DFT results

mBEEF run on C1 Ge1 Si5 Sn1 in Pmm2, #25 finished: cell volume per atom = 18.9 Å^3/atom
r2SCAN+rVV10 run on NbS in P-6m2, -2% biaxial strain in the (10-10) plane finished: cell volume per atom = 15.2 Å^3/atom [experimental value: unstrained NbS (P-6m2): volume 15.55 Å³/atom (diffraction)]